Simulation summary

rSCAN gives SiPb (space group P6$_3$mc) (2 GPa) a density of states within about 0.2 eV of the Fermi level of 0.032 states/eV per atom.
DFT (r2SCAN) gives La$_2$RuCoO$_6$ (space group Fm-3m) (remark: doubtful) a volume of 12.1 Å³ per atom.
DFT (r2SCAN) gives HfTaSi$_2$O$_8$ (space group C2/m) ((100) biaxial strain, ε$_∥$ = -2.25%, ε$_⊥$ = 0) (remark: doubtful) a density of states within about 0.4 eV of the Fermi level of 0.076 states/eV per atom.
DFT (PBE) predicts that In$_2$YAlN$_4$ (space group Cm) has a bulk modulus of 128 GPa.
DFT (PBE) gives SnCSi2O8 (space group C2) (remark: doubtful) a hole mass (harmonic mean over directions) of 3.590 m_e.
DFT (PBE) predicts that InGaAsSb (space group R3m) (+0.5% biaxial strain in the (0001) plane) has a calculated band gap of 0.00 eV.
DFT (LDA) gives TaTi2C2Si (space group P-6m2) (+1.6% uniaxial strain along [11-20]) a volume of 11.9 Å³ per atom.
DFT (PBE) gives Ba2ZrTiO6 (space group Fm-3m) (-0.5% uniaxial strain along [111]) an energy relative to the unstrained cell of 0.208 meV/atom and a uniaxial stress, positive in tension of -1.238 GPa.
DFT (PBE) predicts that ordered In$_{0.5}$Al$_{0.5}$P (space group R3m) (under biaxial strain of -2% in the (0001) plane) has a strain normal to the (0001) plane of 1.100 %.
DFT (PBE) predicts that an atomically thin sheet of AgTa$_2$S$_4$ has a density of states within about 0.2 eV of the Fermi level of 0.325 states/eV per atom.
DFT (PBE) predicts that SiAl2 (space group I4/mmm) has a volume of 15.7 Å³ per atom.
DFT (r2SCAN) predicts that S (space group P3$_1$21) has a volume of 27.4 Å³ per atom. When S (Fddd) is measured, the volume is 25.32 Å³/atom (diffraction).
MACE-MPA-0 (machine-learned potential) gives SrSnTi$_2$S$_6$ (space group P4/mmm) a lowest optical phonon at the zone centre (negative if imaginary) of -134.8 cm⁻¹.
DFT (r2SCAN) predicts that an atomically thin sheet of PbO (uniaxial strain ε$_{yy}$ = +1.2%, y in-plane and ⊥ shortest lattice vector) has a hole mass (harmonic mean over directions) of 1.980 m_e, an energy relative to the unstrained cell of 0.086 meV/atom and a uniaxial stress, positive in tension of 0.203 N/m.
GFN1-xTB (tight binding) gives GeSi$_5$ (space group P2/m) (1 GPa) a volume of 22.1 Å³ per atom.
optB88-vdW gives ordered In$_{0.5}$Al$_{0.5}$Sb$_{0.25}$As$_{0.75}$ (space group Pm) an electron effective mass of 0.05 electron masses.
DFT (LDA) gives MoReC$_2$Se$_2$ (space group P2/m) a density of states within about 0.2 eV of the Fermi level of 0.382 states/eV per atom.
DFT (LDA) gives SnSe (space group Cmcm) (at the lattice parameters of PbSe) an electron effective mass of 0.11 electron masses.
PET-OMAD-S (machine-learned potential) gives In3B3P4As2 (space group Cm) a bulk modulus of 80 GPa.
DFT (PBEsol) gives Ga2Al2SbAs3 (space group R3m) (+1.5% biaxial strain in the (11-20) plane) a volume of 24.8 Å³ per atom.
DFT (PBE) gives ScAlO3 (space group R3c) (+3% biaxial strain in the (0001) plane) a calculated smallest direct gap of 4.453 eV.
hybrid DFT (HSE06) gives a sheet of Sb2S3 a calculated smallest direct gap of 1.967 eV.
DFT (PBEsol) predicts that LiBaLaTeO$_6$ (space group F-43m) has a calculated band gap of 3.31 eV.
DFT (LDA) predicts that ordered Ga$_{0.5}$Al$_{0.5}$P$_{0.75}$As$_{0.25}$ (space group Pm) has a calculated smallest direct gap of 1.316 eV.
DFT (LDA) gives NbW2MoSe8 (space group Imm2) (at 1.5 GPa) a volume of 19.3 Å³ per atom.
DFT (PBEsol) predicts that ordered HfSn$_{0.5}$Ge$_{0.5}$O$_4$ (space group Immm) (uniaxial [100] strain of +1.2%) has a static dielectric constant of 19.1.
MACE-MPA-0 (machine-learned potential) gives ordered Ge$_{1.5}$Si$_{1.5}$N$_4$ (space group Pm) (under biaxial strain of -1.2% in the (100) plane) an energy relative to the unstrained cell of 4.042 meV/atom and a mean in-plane stress, positive in tension of -4.693 GPa.
GW (G₀W₀@LDA) predicts that Mg2SSe (space group P3m1) (at 2 GPa) has a calculated smallest direct gap of 4.087 eV.
MS2 predicts that PtPd3Ge4 (space group Pm) (-1% biaxial strain in the (001) plane) has a density of states within about 0.2 eV of the Fermi level of 0.292 states/eV per atom.
DFT (PBE) predicts that TiWO$_5$ (space group I4mm) has a calculated band gap of 0.65 eV.
DFT (r2SCAN) predicts that Li$_2$V$_4$O$_{11}$ (space group C2/m) has a largest spin moment on one atom of 0.000 μB.
DFT (PBE) gives VO$_2$ (space group P2$_1$/c) a mean distance from the V site to its 7 nearest neighbours of 1.997 Å.